Simulation summary

## 2H delafossite CuGaO2
PBEsol+D4 results
cell volume per atom: 10.7 Å³ per atom
observed: CuGaO2 (R-3m): volume = 11.32 Å³/atom (diffraction)

## SrCaCo2O4 (I4/mmm), +1.5% biaxial strain in the (110) plane
MACE-MPA-0 (machine-learned potential) results
cell volume per atom: 13.3 Å³ per atom

## AlTaO4 (C2/c)
GGA-PBEsol results
cell volume per atom: 9.4 Å³ per atom
observed: AlTaO4 (C2/m): volume = 11.73 Å³/atom (diffraction)

## Cd4ZnO5 (R-3m)
GGA-PBEsol results
cell volume per atom: 12.4 Å³ per atom

## Ga2CO (P3m1)
SevenNet-0 (machine-learned potential) results
cell volume per atom: 12.7 Å³ per atom

## Hf2Ti3N5 (R-3m), +2% biaxial strain in the (0001) plane
PET-MAD-S 1.6 (machine-learned potential) results
cell volume per atom: 10.7 Å³ per atom

## Mo4S7Se (P3m1)
GFN1-xTB (tight binding) results
remark: doubtful: it relaxed to a cell whose proportions differ from the given one's by over 8%
cell volume per atom: 18.2 Å³ per atom

## cubic CsPbF3, -1.5% biaxial strain in the (001) plane
MACE-MPA-0 (machine-learned potential) results
cell volume per atom: 23.1 Å³ per atom
observed: unstrained CsPbF3 (Pm-3m): volume = 22.12 Å³/atom (diffraction)

## CoSe (P6_3/mmc), -3.6% uniaxial strain along [0001]
GGA-PBEsol results
cell volume per atom: 13.7 Å³ per atom
observed: unstrained CoSe (P63/mmc): volume = 15.12 Å³/atom (diffraction)

## PbSiC2 (P6_3mc)
GGA-PBE results
cell volume per atom: 14.4 Å³ per atom

## marcasite-type RuAs2 (Pnnm), at 8 GPa
MACE-MPA-0 (machine-learned potential) results
cell volume per atom: 16.4 Å³ per atom
observed: RuAs2 (Pnnm) at ambient pressure: volume = 16.61 Å³/atom (diffraction)

## VSi5C6 (P-4m2)
PET-OMat-S (machine-learned potential) results
cell volume per atom: 10.7 Å³ per atom

## Ru3Pt (Imm2)
r²SCAN results
cell volume per atom: 14.0 Å³ per atom

## WS3 (P6/mmm), at 8 GPa
r²SCAN results
cell volume per atom: 25.2 Å³ per atom

## Sr2BiNbO6 (Amm2)
MACE-MPA-0 (machine-learned potential) results
cell volume per atom: 24.4 Å³ per atom

## YAl2 (Fd-3m)
GGA-PBE results
cell volume per atom: 20.3 Å³ per atom